| formula | space group | system | functional | remark | maximum zone-center phonon frequency (no LO-TO splitting) [cm⁻¹] | measured |
|---|---|---|---|---|---|---|
| rhombohedral Sb | R-3m | -1% biaxial strain in the (0001) plane | DFT (PBE) | without LO-TO splitting | 148 | unstrained Sb (R-3m): highest zone-centre phonon = 150.8 cm⁻¹ (single crystal, 290 K, femtosecond pump-probe reflectivity) |
| ordered In0.25Ga0.5Al0.25P | P-4m2, #115 | uniaxially strained by +4.5% along [001] | DFT (PBEsol) | without LO-TO splitting | 437 | - |
| HfSSe | P3m1, #156 | (0001) plane strained biaxially by -1.2% | PBE+D3(BJ) | without LO-TO splitting | 312 | - |
| TiGeO4 | Cmmm, #65 | - | r2SCAN meta-GGA | without LO-TO splitting | 826 | - |
| rutile VO2 | P42/mnm | - | DFT (PBEsol) | without LO-TO splitting | 696 | VO2 (low-temperature phase, P21/c): highest zone-centre phonon = 710 cm⁻¹ (infrared-active, E perpendicular to a_m, infrared spectroscopy) |
| PbSi5C3Ge3 | P3m1, #156 | - | PET-OMat-S (machine-learned potential) | without LO-TO splitting | 776 | - |
| ordered Cd0.5Hg0.5Se | P3m1, #156 | uniaxially strained by -1.2% along [1-100] | PET-OMAD-S (machine-learned potential) | without LO-TO splitting | 181 | - |
| C15 ScAl2 | Fd-3m, #227 | - | PW91 | without LO-TO splitting | 468 | - |
| Sc2GeTiO7 | Cm, #8 | - | MACE-MPA-0 (machine-learned potential) | without LO-TO splitting | 858 | - |
| BaPbZr2O6 | Pmm2, #25 | - | DFT (PBEsol) | without LO-TO splitting | 708 | - |
| Cd2HgS2Se | P3m1, #156 | (0001) plane strained biaxially by -0.8% | PET-OMAD-S (machine-learned potential) | without LO-TO splitting | 284 | - |
| HfVN2 | P-6m2 | - | PET-OMat-S (machine-learned potential) | without LO-TO splitting | 619 | - |
| B2 NiAl | Pm-3m, #221 | lattice fixed to that of NiMn | DFT (PBE) | without LO-TO splitting | 268 | - |
| HfZrSnO6 | P3m1, #156 | - | SevenNet-0 (machine-learned potential) | without LO-TO splitting | 563 | - |
| KLaTi2O6 | Amm2 | - | DFT (PBEsol) | without LO-TO splitting | 737 | - |
| K2ClBr | R-3m | +3% uniaxial strain along [11-20] | SevenNet-l3i5+D3(BJ) (machine-learned potential) | without LO-TO splitting | 144 | - |
| Ag2PbAsI | P3m1 | -0.75% biaxial strain in the (0001) plane | MACE-MPA-0 (machine-learned potential) | without LO-TO splitting | 170 | - |
| wurtzite SiGe | P63mc | - | PET-OMat-S (machine-learned potential) | without LO-TO splitting | 397 | Si0.5Ge0.5 (diamond-type random alloy, Fd-3m): highest zone-centre phonon = 490 cm⁻¹ (film, 300 K, Raman scattering) |
| LaOBiS2 | P4/nmm | - | PBE+D3(BJ) | without LO-TO splitting | 492 | - |
| Cs2AgBiCl6 | P4/mmm, #123 | - | MACE-MPA-0 (machine-learned potential) | without LO-TO splitting | 232 | Cs2AgBiCl6 (Fm-3m): highest zone-centre phonon = 280 cm⁻¹ (single crystal, Raman spectroscopy at 532 nm) |
| ordered Sn0.5Ge0.5O2 | Cmmm, #65 | +1.5% [100] uniaxial strain, lateral dimensions fixed | DFT (PBE) | without LO-TO splitting | 730 | - |
| CaPb2Bi2 | P-3m1, #164 | - | PET-OMAD-S (machine-learned potential) | without LO-TO splitting | 110 | - |
| Y2Sc3N5 | C2/m | - | PET-OMAD-S (machine-learned potential) | without LO-TO splitting | 610 | - |
| Sr2NbRuO6 | C2/m | - | MACE-MPA-0 (machine-learned potential) | without LO-TO splitting | 680 | - |
| NiPd | P-6m2 | - | MACE-MPA-0 (machine-learned potential) | without LO-TO splitting | 248 | - |
| cubic Sc2O3 | - | - | PET-MAD-S 1.6 (machine-learned potential) | without LO-TO splitting | 648 | highest zone-centre phonon = 669 cm⁻¹ (powder, Raman) |
| ordered W0.5Mo0.5S2 | - | atomically thin sheet, uniaxial strain εxx = +0.8%, x ∥ shortest lattice vector | GFN1-xTB (tight binding) | without LO-TO splitting | 431 | - |
| clausthalite (PbSe) | - | (111) plane strained biaxially by -2% | PET-OMAD-S (machine-learned potential) | without LO-TO splitting | 61 | unstrained PbSe (Fm-3m): zone-centre TO phonon = 44 cm⁻¹ (300 K) |
| RuPdZnPb | P4mm, #99 | (001) plane strained biaxially by +1.6% | DFT (PBEsol) | without LO-TO splitting | 182 | - |
| Ge3SiO8 | Cmmm | - | DFT (PBEsol) | without LO-TO splitting | 845 | - |
| L12 NiPd3 | - | - | DFT (PBEsol) | without LO-TO splitting | 253 | - |
| Fe3PtNi4 | R-3m | - | EAM (force field) | without LO-TO splitting | 302 | - |